Sr₂TiAlO₆ in No. 225
functional: r2SCAN meta-GGA
density of states within about 0.2 eV of the Fermi energy: 0.425 states/eV per atom

B2 MnPd in No. 221, +1% isotropic strain within the (110) plane
functional: GGA-PBEsol
remark: not the ground state
mean atomic volume: 14.6 Å3/atom
expt.: unstrained MnPd (Pm-3m): volume 15.63 Å³/atom (diffraction)

Sn₅SSe₄ in No. 12
functional: r2SCAN meta-GGA
minimum optical phonon frequency ω_min at the Γ point (imaginary modes negative): -59.86 cm^-1

TaRh₅ in No. 65
functional: WC
density of states within about 0.2 eV of the Fermi energy: 0.821 states/eV per atom

SrMg₂Sb₂ in No. 164
functional: r2SCAN meta-GGA
a: 4.723 angstrom
length of lattice vector c: 7.871 angstrom
mass density: 4.147 g cm⁻³
average nearest-neighbor distance: 2.978 angstrom
Sr–neighbour distance averaged over the 6 closest atoms: 3.401 angstrom
expt.: a = 4.701, c = 7.822 Å (polycrystal, powder X-ray diffraction), density 4.2 g/cm³ (Al2CaSi2 type, X-ray density)

C49 HfSi2 in Cmcm, +1.5% biaxial strain in the (010) plane
functional: r2SCAN meta-GGA
remark: without LO-TO splitting
top zone-centre optical mode: 434 cm^-1

LaHCl₂ in No. 160
functional: PBEsol+D3
remark: doubtful
harmonic average of the effective mass of holes over crystal directions: 1.629 m_0

Y₆AlGaSe₄ in No. 12, +0.5% isotropic strain within the (001) plane
functional: PET-OMAD-S (machine-learned potential)
minimum optical phonon frequency ω_min at the Γ point (imaginary modes negative): 65.25 cm^-1

SbNbO₄ in No. 36
functional: HSE06 hybrid DFT
calculated min. direct gap: 3.582 eV
expt.: SbNbO4 (Pna21): band gap 3.12 eV (powder)

perovskite SrFeO₃, +3% isotropic strain within the (110) plane
functional: SOGGA
mean atomic volume: 11.3 Å3/atom

MoWPt₈ in No. 83
functional: HSE06 hybrid DFT
mean atomic volume: 15.0 Å3/atom

MgCN₂ in No. 194, [1-100]–[0001] shear strain: +6.75%
functional: HSE06 hybrid DFT
calculated min. direct gap: 5.505 eV

Ag₅Cu₃ in No. 123, +1.5% [110] uniaxial strain
functional: PET-OMat-S (machine-learned potential)
remark: without LO-TO splitting
top zone-centre optical mode: 217 cm^-1

HgZn₃S₂Se₂ in No. 6, [100] axis strained by +3%, remaining dimensions unchanged
functional: GLLB-SC
calculated min. direct gap: 1.466 eV

NbW₂Si₆ in No. 21
functional: GGA-PBEsol
heat of formation: -0.48 eV/atom

NaAgAl₂S₄ in No. 82, +2% isotropic strain within the (001) plane
functional: r2SCAN meta-GGA
minimum optical phonon frequency ω_min at the Γ point (imaginary modes negative): 59.47 cm^-1